At the r2SCAN level, Ga3NAs2 in #119 shows an elastic constant C44 of 61.68 GPa, a Poisson's ratio (Hill average) of 0.263, a Vickers hardness (empirical estimate) of 7.962 GPa, a longitudinal speed of sound in a polycrystal of 5.403 km/s, a transverse speed of sound in a polycrystal of 3.066 km/s and an elastic Debye temperature of 384.4 K. At the PET-OMAD-S (machine-learned potential) level, In2PSb in #160 shows an elastic constant C44 of 17.97 GPa, a Poisson's ratio (Hill average) of 0.316, a Vickers hardness (empirical estimate) of 3.145 GPa, a longitudinal speed of sound in a polycrystal of 3.813 km/s, a transverse speed of sound in a polycrystal of 1.977 km/s and an elastic Debye temperature of 212.5 K. At the PBE+U level, Ba3Cr2Si4O14 in #5 shows a largest spin moment on one atom of 2.950 μB. According to PBE+D3(BJ), zinc selenide (ZnSe) in #129 (+1.5% isotropic strain within the (001) plane) has an energy relative to the unstrained cell of 2.018 meV/atom and a mean in-plane stress, positive in tension of 1.022 GPa. At the PET-OMAD-S (machine-learned potential) level, Au4NCl in #119 (at 8 GPa) shows a volume of 16.6 Å³ per atom. At the PBEsol level, the Mo-Ag compound MoAg in #187 shows a formation energy of 0.49 eV per atom. At the r2SCAN+SOC level, indium aluminum carbide (InAlC) in #216 shows a lowest optical phonon at the zone centre (negative if imaginary) of -120.0 cm⁻¹. According to HSE06@PBE, AlPO4 in #152 (lattice fixed to that of AlAsO4) has a computed band gap of 7.29 eV. In the lab, unstrained AlPO4 (phase not stated) shows an optical gap of 8.1 eV. At the WC level, titanium oxide (TiO2) in #137 shows a computed band gap of 2.48 eV. As measured, TiO2 (anatase, I41/amd) has a band gap of 3.2 eV (bulk value). According to WC, B1 TaC has a bulk modulus of 348 GPa. Experiment gives it a bulk modulus of 283 GPa (rock salt, single crystal, from measured single-crystal elastic constants). According to PBEsol, indium yttrium oxide (InYO3) in #156 has a volume of 12.8 Å³ per atom. Measurements on InYO3 (P63cm) find a volume of 13.86 Å³/atom (diffraction). At the PBE level, zirconium niobium nitride (Zr3NbN4) in #139 shows a density of states within about 0.4 eV of the Fermi level of 0.411 states/eV per atom and an energy relative to the P4/mmm order of 1.045 meV/atom.